First-principles data

We ran OFR2 on TiAg2 in Cmcm (remark: not the ground state) and found that its net magnetization is 0.2 μB per atom. We ran hybrid DFT (HSE06) on Ti₂Ta₄CN₅ in P3m1 and found that its net magnetization is 0.1 μB per atom. When Pb2FeNbO6 in P4/mmm is calculated with DFT (r2SCAN), the net magnetization is 0.5 μB per atom. We ran MS1 on Fe₆Ni₃Si₂Ge in Imm2 and found that its net magnetization is 1.3 μB per atom. When Heusler TiFe₂Ga is calculated with DFT (LDA), the net magnetization is 0.2 μB per atom. We ran DFT (r2SCAN) on Ni5Tl in Cmmm and found that its net magnetization is 0.4 μB per atom. We ran PBEsol+SOC on CaCoAuGe₂ in F222 and found that its net magnetization is 0.3 μB per atom. We ran MS1 on Ni₇Ge in Fm3̄m and found that its net magnetization is 0.5 μB per atom. We ran rVV10 on 1T-vanadium diselenide and found that its net magnetization is 0.3 μB per atom. We ran WC on Mn₂CoGe in F4̄3m (under biaxial strain of -3% in the (001) plane, other dimensions fixed) (remark: doubtful) and found that its net magnetization is 0.7 μB per atom. Experiment gives unstrained Mn2CoGe (F-43m) a saturation moment per atom of 0.7475 μB (polycrystal, 5 K, SQUID). We ran DFT (PBEsol) on Ba₃Mn₂O₅ in Immm (remark: not the ground state) and found that its net magnetization is 0.7 μB per atom. We ran BLYP on Ti₃RhCo₂ in P4/mmm and found that its net magnetization is 0.2 μB per atom. We ran DFT (PBEsol) on Mn3HgTe4 in P1 (+1.5% uniaxial strain along [010]) and found that its net magnetization is 0.0 μB per atom. We ran DFT (r2SCAN) on Ba₂IrPdO₆ in Fm3̄m (cell parameters taken from Ba₂IrNiO₆) and found that its net magnetization is 0.4 μB per atom. We ran hybrid DFT (HSE06) on Hf3Mn2In in Cmmm (on the lattice of Hf3Ti2In) and found that its net magnetization is 1.0 μB per atom. When Gd₃ScO in Pm3̄m (under an applied pressure of 6 GPa) is calculated with WC (remark: not the ground state), the net magnetization is 4.3 μB per atom. We ran DFT (PBEsol) on Co₄Ti₃Fe in Im3̄m (cell parameters taken from Co₄Mn₃Fe) and found that its net magnetization is 0.5 μB per atom. We ran DFT (r2SCAN) on Ti3AuN in Pm-3m (+1% biaxial strain in the (001) plane) and found that its net magnetization is 0.2 μB per atom. When ScMnNi2 in P4/mmm is calculated with revTPSS, the net magnetization is 1.0 μB per atom. When HgMn₃S₂Te₂ in R3m is calculated with DFT (r2SCAN) (remark: not the ground state), the net magnetization is 1.9 μB per atom. When paramontroseite vanadium dioxide (under biaxial strain of +2% in the (001) plane, other dimensions fixed) is calculated with DFT (r2SCAN), the net magnetization is 0.3 μB per atom. When L10 NiPt in P4/mmm is calculated with DFT (LDA), the net magnetization is 0.4 μB per atom. Measurements on NiPt (disordered, Fm-3m) find a saturation moment per atom of 0.25 μB (disordered, vibrating sample magnetometer). We ran r2SCAN+SOC on antiperovskite tetracobalt nitride and found that its net magnetization is 1.3 μB per atom. When VRuAuZn in F4̄3m is calculated with DFT (r2SCAN), the net magnetization is 0.5 μB per atom. We ran DFT (LDA) on MnAu₂Ga in Fm3̄m and found that its net magnetization is 0.9 μB per atom. We ran OFR2 on MoAu₈ in I4/mmm and found that its net magnetization is 0.4 μB per atom. When D03 triiron aluminide (+1.2% equibiaxial strain in (111)) is calculated with hybrid DFT (HSE06), the net magnetization is 2.1 μB per atom. Experimentally, unstrained Fe3Al (Fm-3m) has a saturation moment per atom of 1.3 μB. We ran DD-r2SCANH on manganese hexafluorotitanate (MnTiF₆) in P1̄ and found that its net magnetization is 0.0 μB per atom. We ran hybrid DFT (HSE06) on Ni2Pd7 in Fmmm and found that its net magnetization is 0.5 μB per atom. When L12 CoPt₃ is calculated with optB86b-vdW, the net magnetization is 0.7 μB per atom. Measurements on it find a saturation moment per atom of 0.7 μB. When TlCoCl3 in P63/mmc is calculated with DFT (PBEsol), the net magnetization is 0.6 μB per atom. When TaVTi4Ga2 in I4/mmm is calculated with DFT (LDA), the net magnetization is 0.1 μB per atom.